DFT results

Compound; System; measured; Method; Remark; Result
B3 zinc oxide; biaxial ε∥ = -1.5%, (111) plane; unstrained ZnO (P63mc): highest zone-centre phonon = 551.7 cm⁻¹ (single crystal, 10 K, inelastic neutron scattering); PBE; without LO-TO splitting; highest optical phonon frequency at Γ 375 cm-1
cubic rubidium cadmium fluoride; -; -; PBEsol+D3; -; volume 17.0 Å^3/atom